Ca2AgO6I in Fm-3m; DFT-PBEsol; min. optical phonon freq. at Γ (imag. as negative) -233.8 cm-1
Pb2HfTiO6 in P4/mmm; MACE-MPA-0 (machine-learned potential); formation energy from the elements -2.56 eV/atom
CPb3 in P-4m2; PET-OMat-S (machine-learned potential) (remark: without LO-TO splitting); ω<sub>max</sub>(Γ) 435 cm-1
NbW2MoTe8 in Pmm2; TPSS (remark: doubtful: it includes the strain energy of another functional's geometry); formation energy from the elements -0.19 eV/atom
HgZn<sub>5</sub>S<sub>3</sub>Se<sub>3</sub> in P3m1, No. 156; MACE-MPA-0 (machine-learned potential); min. optical phonon freq. at Γ (imag. as negative) 26.98 cm-1
CrNiP in Pnma; DFT-PBE; largest atomic spin magnetic moment 2.410 μB
Y<sub>2</sub>AlN<sub>3</sub> in R3, No. 146; SevenNet-l3i5 (machine-learned potential); volume 15.4 A^3/atom
Li<sub>3</sub>W<sub>4</sub>O<sub>12</sub> in Im-3m, No. 229; PET-OMAD-S (machine-learned potential); volume 12.0 A^3/atom
ZrTiSi2 in Pmc21, +2% uniaxial strain along [001]; PET-OMat-S (machine-learned potential); volume 16.6 A^3/atom
ordered Sn<sub>0.125</sub>Ge<sub>0.875</sub> in Amm2, No. 38; DFT-PBEsol; volume 24.4 A^3/atom
Se in P3<sub>1</sub>21, No. 152; DFT-PBE (remark: doubtful: it relaxed to a cell whose proportions differ from the given one's by over 8%); arithmetic mean of the Voigt and Reuss shear moduli 6.53 GPa; Hill Young's modulus E<sub>H</sub> 15.97 GPa; c<sub>11</sub> 7.77 GPa; c<sub>12</sub> 2.54 GPa; c<sub>13</sub> 9.47 GPa; vs expt.: shear modulus = 9 GPa, Young's modulus = 23.4 GPa (trigonal, isotropic value calculated from elastic data), C11 = 18.7 GPa (hexagonal, single crystal, 300 K), C12 = 6.6 GPa (single crystal), C13 = 26.2 GPa (hexagonal, single crystal, 300 K)
ordered In<sub>0.375</sub>Ga<sub>0.625</sub>Se<sub>0.75</sub>S<sub>0.25</sub> in P3m1, No. 156; HSE06@PBE; computed lowest direct bandgap 1.486 eV